When unstrained Na3SbSe4 (I-43m) is measured, the volume is 26.38 Å³/atom (diffraction).
Q: What does PBEsol give for cubic Na$_3$SbSe$_4$ ((001)-plane biaxial strain: +2%)?
A: The mean atomic volume is 26.0 A^3/atom.

Task: estimate the rigid-ion Morse (force field) result for trigonal Zn$_2$MgO$_3$ (#164) (pressurized to 9 GPa).
Answer: mean atomic volume 8.8 A^3/atom

Task: estimate the PET-MAD-S 1.6 (machine-learned potential) result for monoclinic Al$_2$InN$_3$ (#9).
Answer: mean atomic volume 11.9 A^3/atom

Q: What does rVV10 give for trigonal Ga$_2$S$_2$Se (#164) (pressurized to 1.5 GPa)?
A: The mean atomic volume is 22.6 A^3/atom.

Task: estimate the PBE result for AuBiSn2O6 (Pmm2).
Answer: mean atomic volume 14.4 A^3/atom

Task: estimate the PBEsol result for orthorhombic LaPt$_2$GeSn (#25) (-1.5% [001] uniaxial strain).
Answer: mean atomic volume 20.7 A^3/atom

Task: estimate the AM05 result for MgCuO2 (P-6m2).
Answer: mean atomic volume 11.0 A^3/atom

Q: What does PBE give for monoclinic GeSn$_2$N$_4$ (#6)?
A: The mean atomic volume is 15.5 A^3/atom.

Q: What does LDA give for SiGe (R-3m)?
A: The mean atomic volume is 20.9 A^3/atom.

Experiment gives unstrained BiAgO3 (R-3) a volume of 14.81 Å³/atom (diffraction).
Task: estimate the PBEsol result for rhombohedral BiAgO$_3$ (#148) ((0001)-plane biaxial strain: -0.8%).
Answer: mean atomic volume 14.4 A^3/atom

Task: estimate the PBE result for trigonal Nb$_3$NaK$_2$Se$_9$ (#156).
Answer: mean atomic volume 27.8 A^3/atom

Q: What does r2SCAN give for trigonal Ge$_3$N$_4$ (#159)?
A: The mean atomic volume is 12.4 A^3/atom.

Q: What does PET-MAD-S 1.6 (machine-learned potential) give for tetragonal Ga$_3$InP$_4$ (#115)?
A: The mean atomic volume is 21.5 A^3/atom.

Q: What does r2SCAN give for monoclinic TiNbSi$_4$ (#12)?
A: The mean atomic volume is 14.6 A^3/atom.

Task: estimate the PBEsol result for trigonal Mo$_3$Nb$_2$ZrN$_6$ (#156).
Answer: mean atomic volume 10.4 A^3/atom

Q: What does EAM (force field) give for Mo12Pt2AgAl (P2/m)?
A: The mean atomic volume is 16.3 A^3/atom.

Task: estimate the GFN1-xTB (tight binding) result for zincblende SiSn (+2% [111] uniaxial strain).
Answer: mean atomic volume 27.7 A^3/atom

Q: What does PBE+D3(BJ) give for monoclinic Ge$_5$SiP$_6$ (#8) (+2.4% [100] uniaxial strain)?
A: The mean atomic volume is 20.0 A^3/atom.

Q: What does r2SCAN give for tetragonal SnZrSr$_2$O$_6$ (#127)?
A: The mean atomic volume is 13.6 A^3/atom.

Measurements on CdTe (F-43m) find a volume of 34.01 Å³/atom (diffraction).
Q: What does PBEsol give for NaCl-type CdTe?
A: The mean atomic volume is 27.0 A^3/atom.

Task: estimate the SevenNet-l3i5 (machine-learned potential) result for Sr3HfZr2O9 (P4/mmm).
Answer: mean atomic volume 14.6 A^3/atom

Task: estimate the PET-OMat-S (machine-learned potential) result for L11 CuNi (#166) (-1.5% [0001] uniaxial strain).
Answer: mean atomic volume 11.1 A^3/atom

Q: What does PBE give for KInBrI (R3m) (at 1.5 GPa)?
A: The mean atomic volume is 38.0 A^3/atom.

Task: estimate the r2SCAN+rVV10 result for cubic MoCo (#221) (remark: not the ground state; doubtful).
Answer: mean atomic volume 13.4 A^3/atom

In the lab, ZnS (P63mc) shows a volume of 19.81 Å³/atom (4-layer polytype, diffraction).
Task: estimate the PBEsol result for 4H-ZnS (#186).
Answer: mean atomic volume 19.3 A^3/atom

Q: What does PBE give for monoclinic AlIn$_5$N$_6$ (#8)?
A: The mean atomic volume is 15.1 A^3/atom.

Q: What does PBE give for tetragonal Ti$_5$CN$_4$ (#87) ((001)-plane biaxial strain: -0.8%)?
A: The mean atomic volume is 9.6 A^3/atom.

In the lab, unstrained SiSe2 (Ibam) shows a volume of 28.28 Å³/atom (diffraction).
Task: estimate the r2SCAN+D3(BJ) result for orthorhombic SiSe$_2$ (#72) ((001)-plane biaxial strain: +1.5%).
Answer: mean atomic volume 28.8 A^3/atom

Task: estimate the PET-OMAD-S (machine-learned potential) result for tetragonal In$_2$Ba (#129).
Answer: mean atomic volume 33.2 A^3/atom

Task: estimate the r2SCAN result for orthorhombic Hf$_2$AlLiO$_6$ (#25).
Answer: mean atomic volume 12.5 A^3/atom

Experimentally, Ag2O (Pn-3m) has a volume of 17.98 Å³/atom (diffraction).
Q: What does PBEsol give for cubic Ag2O (Pn-3m)?
A: The mean atomic volume is 17.5 A^3/atom.

Task: estimate the MACE-MPA-0+D3(BJ) (machine-learned potential) result for monoclinic ZnGe$_3$O$_7$ (#5).
Answer: mean atomic volume 11.4 A^3/atom